First-principles data

Q: What does LDA give for KNbO3 [P4mm] (+2.25% biaxial strain in the (001) plane, other dimensions held)?
A: The calculated direct gap E_g,dir is 2.213 eV.

Q: What does HSE06@PBE give for ordered In0.5Ga0.5P [P3m1, No. 156] (at 6 GPa)?
A: The calculated direct gap E_g,dir is 1.757 eV.
In the lab, In0.5Ga0.5P (alloy, F-43m) at ambient pressure shows a band gap of 1.85 eV (direct).

Task: estimate the HSE03 result for AlCuAsCl [R3m, No. 160].
Answer: calculated direct gap E_g,dir 2.084 eV

Q: What does PBEsol give for arsenopyrite (FeAsS) (+2.25% [100]/[010] shear strain)?
A: The calculated direct gap E_g,dir is 0.942 eV.
Experimentally, unstrained FeAsS (P21/c) has a band gap of 0.78 eV.

Task: estimate the HSE06 result for ordered InP0.25As0.75 [R3m, No. 160].
Answer: calculated direct gap E_g,dir 0.576 eV

Task: estimate the AM05 result for CsRbPtI6 [F-43m] (-0.8% biaxial strain in the (111) plane).
Answer: calculated direct gap E_g,dir 0.364 eV

Task: estimate the PBE result for ordered In0.5Ga0.5AlO3 [R3, No. 146] (biaxially strained by -1% in the (0001) plane).
Answer: calculated direct gap E_g,dir 3.264 eV

Task: estimate the r2SCAN result for MgGaInO4 [R3m, No. 160] (biaxially strained by -1.5% in the (0001) plane).
Answer: calculated direct gap E_g,dir 2.955 eV

Task: estimate the HSE06@PBE result for sphalerite (ZnS).
Answer: calculated direct gap E_g,dir 3.385 eV
Measurements on it find a band gap of 3.6 eV (sphalerite).

Q: What does PBEsol give for ordered Hf0.5Zr0.5SiO4 [I-4m2, No. 119] (biaxially strained by -4.5% in the (001) plane)?
A: The calculated direct gap E_g,dir is 5.601 eV.

Q: What does LDA give for InGa2AlSb4 [Pmm2] (-2.4% biaxial strain in the (001) plane)?
A: The calculated direct gap E_g,dir is 0.274 eV.

Q: What does r2SCAN give for Ta2SnBa3O9 [P6_3/mmc, No. 194]?
A: The calculated direct gap E_g,dir is 2.582 eV.

Q: What does PBE0@PBE give for WMoS4 [P-6m2] (-1.5% biaxial strain in the (0001) plane)?
A: The calculated direct gap E_g,dir is 3.011 eV.
Experimentally, unstrained Mo0.5W0.5S2 (alloy, P63/mmc) has a smallest direct gap of 1.86 eV (300 K, A exciton transition energy, exciton binding not added).

Q: What does LDA give for InAgCs2Cl6 double perovskite [Fm-3m, No. 225]?
A: The calculated direct gap E_g,dir is 0.692 eV.

Task: estimate the PBEsol result for fergusonite LaNbO4 [C2/c] (+1% biaxial strain in the (010) plane).
Answer: calculated direct gap E_g,dir 3.800 eV
When unstrained LaNbO4 (monoclinic fergusonite, C2/c) is measured, the band gap is 4.35 eV (powder, UV-vis diffuse reflectance).

Task: estimate the rev-vdW-DF2 result for a sheet of Sn2SSe (+2.4% uniaxial strain along a shortest lattice vector, other dimensions held).
Answer: calculated direct gap E_g,dir 1.076 eV

Q: What does HSE06@PBE give for AlGaO3 [R3c, No. 161] (under uniaxial strain of -3% in the [0001] direction, other dimensions fixed)?
A: The calculated direct gap E_g,dir is 5.528 eV.
Experimentally, AlGaO3 (alloy, R-3c) has a band gap of 6.45 eV (film, XPS energy-loss onset).

Task: estimate the PBE+U result for CdVAsO6 [P-1].
Answer: calculated direct gap E_g,dir 1.627 eV

Task: estimate the PBEsol0 result for rock-salt BaTe [Fm-3m] (-2.4% uniaxial strain along [001]).
Answer: calculated direct gap E_g,dir 3.268 eV

Q: What does B3LYP give for BNbO4 [Cmmm, No. 65]?
A: The calculated direct gap E_g,dir is 2.692 eV.

Q: What does HSEsol give for cubic TiPbO3 (relaxed from Pmmm)?
A: The calculated direct gap E_g,dir is 2.701 eV.

Q: What does HSE06@PBE give for Ge4SSe3 [Pm] (+2.4% uniaxial strain along [100])?
A: The calculated direct gap E_g,dir is 1.803 eV.

Q: What does HSE03 give for zincblende HgS?
A: The calculated direct gap E_g,dir is 0.200 eV.
Measurements on HgS (F-43m) find an optical gap of 0.54 eV (film, absorption edge from transmission and reflection).

Task: estimate the HSE06@PBE result for SiO2 [Ima2, No. 46] (biaxially strained by -1.6% in the (001) plane).
Answer: calculated direct gap E_g,dir 7.706 eV
When unstrained SiO2 (P42/mnm) is measured, the optical gap is 8.75 eV (single crystal, 290 K, optical absorption threshold).

Q: What does HSE06 give for AlGaInAs3 [P6_3mc, No. 186]?
A: The calculated direct gap E_g,dir is 0.972 eV.

Task: estimate the r2SCAN+rVV10 result for HfSeTe [P6_3mc, No. 186].
Answer: calculated direct gap E_g,dir 0.882 eV

Q: What does WC give for InGaN2 [Pmc21] (+1.5% uniaxial strain along [010])?
A: The calculated direct gap E_g,dir is 0.409 eV.
Measurements on In0.5Ga0.5N (alloy, wurtzite, P63mc) find a band gap of 1.75 eV (film, 295 K, optical absorption).

Q: What does HSE06@PBE give for chalcopyrite GaAgSe2?
A: The calculated direct gap E_g,dir is 1.215 eV.
In experiments on it, the band gap is 1.8 eV (chalcopyrite, 298 K, direct).

Q: What does HSE06 give for ordered Hf0.25Zr0.25Ti0.5O2 [Cm, No. 8] (uniaxial strain ∥ [010]: -3%)?
A: The calculated direct gap E_g,dir is 5.164 eV.

Task: estimate the WC result for Na2CuClBr2 [P3m1].
Answer: calculated direct gap E_g,dir 1.289 eV

Q: What does r2SCAN give for TiSnS4 [Pc] (+2.4% biaxial strain in the (001) plane, other dimensions held)?
A: The calculated direct gap E_g,dir is 0.584 eV.

Q: What does optB88-vdW give for ordered W0.75Mo0.25SeTe [Cm, No. 8] (biaxially strained by +0.8% in the (100) plane)?
A: The calculated direct gap E_g,dir is 0.821 eV.